First-principles data

crystal; space group; functional; effective isotropic shear modulus μ [GPa]; aggregate Young's modulus [GPa]; orientation-averaged Poisson's ratio; c11 [GPa]; c12 [GPa]; c13 [GPa]; experiment
Be; P6_3/mmc; HSEsol; 170; 352; 0.0347; 326; 25.8; 6.9; shear modulus = 141 GPa, Young's modulus = 289 GPa (293 K), Poisson's ratio = 0.05 (hexagonal), C11 = 296.4 GPa (hexagonal, single crystal, 225 K), C12 = 26.8 GPa (single crystal, 300 K), C13 = 14 GPa (hcp, single crystal)